Computed values

GaAl3PAs3 (R3m), neutral Al-on-As antisite (next to 3 Al and 1 Ga), 32-atom cell
functional: GGA-PBE
remark: doubtful
net magnetic moment of the simulation cell (spin only): 0.143 Bohr magnetons
largest local magnetic moment (spin contribution): 0.014 Bohr magnetons

BiSbSe3, point defect Ti_Bi in a sheet, substitution level 1/4
functional: LAK
remark: doubtful
conduction band minimum below the vacuum level: 4.29 eV

Br2CuO2Sr2 (I4/mmm)
functional: DFT-LDA
remark: doubtful: it relaxed to a cell whose proportions differ from the given one's by over 8%
average volume per atom: 18.2 Å3/atom
experimental value: volume = 19.50 Å³/atom (diffraction)

In2S3 (R-3c), (0001) surface plane, 11.6 Å slab
functional: HSE06@PBE
conduction band minimum below the vacuum level: 5.66 eV

ScInGa4Al6N12 (P1)
functional: DFT-LDA
remark: doubtful: it includes the strain energy of another functional's geometry
mixing energy relative to InGa2Al3N6 and ScGa2Al3N6 in the Cm structure: -1.723 meV/atom

V4Co3Ni5Sn4 (P-43m)
functional: MACE-MPA-0 (machine-learned potential)
average volume per atom: 13.8 Å3/atom

BaO6SrTi2 (P4mm), point defect V_O[0] (site 3 of 4), supercell of 30 atoms
functional: GGA-PBE
remark: doubtful: the moment doesn't fit the electron count, so bands are partly filled on this k-mesh
theoretical widest gap in the density of states around E_F: 1.982 eV
theoretical ε(lowest unoccupied) − ε(highest occupied): 0.000 eV
experimental value: Ba0.5Sr0.5TiO3 (alloy, Pm-3m): optical gap = 3.2 eV (film, spin-coated at 8000 rpm on Si, annealed at 850 C, Tauc plot from reflectance)

ordered Hf0.2Ti0.8N (R-3m), point defect Ti_Hf[0], supercell of 40 atoms
functional: r²SCAN
average outward relaxation of the first-neighbor shell around the defect: -0.036 Å
largest displacement magnitude among host-lattice atoms: 0.037 Å

FeNi3 (Pmmn), (1 0 0) surface plane, 4.0 Å slab
functional: GGA-PBEsol
D(E) averaged from about 0.2 eV below to about 0.2 eV above E_F: 1.270 states/eV per atom
spin polarisation of the electronic states near the Fermi level: -69.11 %
largest local magnetic moment (spin contribution): 2.864 Bohr magnetons

V2HfTa2C5 (Imm2)
functional: MACE-MPA-0 (machine-learned potential)
remark: without LO-TO splitting
highest optical phonon frequency at Γ: 688 cm-1

zeta′-Ag2Ga
functional: MACE-MPA-0 (machine-learned potential)
enthalpy of formation: -0.06 eV/atom

Se6SnTaZr (P3m1)
functional: vdW-DF-cx
remark: doubtful
D(E) averaged from about 0.4 eV below to about 0.4 eV above E_F: 0.277 states/eV per atom

zinc-blende AlP (F-43m)
functional: r²SCAN
arithmetic mean of the Voigt and Reuss shear moduli: 52.14 GPa
VRH Young's modulus: 131.4 GPa
single-crystal elastic constant C11: 138.4 GPa
single-crystal elastic constant C12: 67.60 GPa
single-crystal elastic constant C44: 67.63 GPa
Poisson's ratio from the Hill-averaged bulk and shear moduli: 0.260

cristobalite-like GeSe2 (I-42d)
functional: r²SCAN
theoretical widest gap in the density of states around E_F: 1.669 eV
theoretical ε(lowest unoccupied) − ε(highest occupied): 1.669 eV
experimental value: GeSe2 (amorphous): optical gap = 2.18 eV (298 K, Tauc gap)

O2Ti (C2221), point defect V_Ti[0], supercell of 36 atoms
functional: GGA-PBE
net magnetic moment of the simulation cell (spin only): 2 Bohr magnetons
largest local magnetic moment (spin contribution): 0.407 Bohr magnetons

TiPdSi2 (P21/m), (010) surface, 7.0 Å film
functional: PW91
remark: doubtful: it includes the strain energy of another functional's geometry
surface formation energy: 1.37 J m⁻²

AlLaRu (Imma), biaxially strained by +2.25% in the ordered crystal's own (001) plane
functional: MS2
D(E) averaged from about 0.4 eV below to about 0.4 eV above E_F: 0.675 states/eV per atom

Z phase (CrNNb), (1 0 0) surface plane, 7.5 Å slab
functional: vdW-DF-cx
remark: doubtful
net magnetization: 0.22 μB/atom

BN (P-6m2), point defect Sn_B (site 1 of 2), substitution level 1/18
functional: HSE06@PBE
theoretical widest gap in the density of states around E_F: 3.030 eV
theoretical ε(lowest unoccupied) − ε(highest occupied): 1.249 eV
net magnetic moment of the simulation cell (spin only): 1 Bohr magnetons
largest local magnetic moment (spin contribution): 0.233 Bohr magnetons
experimental value: undoped BN (P-6m2): optical gap = 6.04 eV (deep-UV cryogenic micro-photoluminescence of the exciton)

ordered ZnS0.5Se0.5 (P3m1), (11-20) surface plane, 7.9 Å slab
functional: r²SCAN
remark: doubtful: it includes the strain energy of another functional's geometry
surface formation energy: 0.40 J m⁻²

CdSSeSn (R3m), ultrathin sheet, layer count 1
functional: HSE06@PBE
theoretical E_gap: 1.73 eV

Al2CuIr (Pmmm), point defect Si_Al, 25% Si-doped, under -3% (100) epitaxial strain
functional: GGA-PBE
lattice parameter a: 2.907 Å
b lattice parameter: 3.204 Å
lattice constant c: 5.851 Å
average distance from the dopant site to its 14 nearest neighbors: 2.774 Å
volumetric strain based on volume per atom: 1.431 %

NiPd (R-3m), (10-10) surface plane, 5.4 Å slab
functional: GGA-PBEsol
net magnetization: 0.58 μB/atom

TaVC2 (P4/mmm), (110) surface, 10.9 Å film
functional: GGA-PBE
vacuum work function: 3.86 eV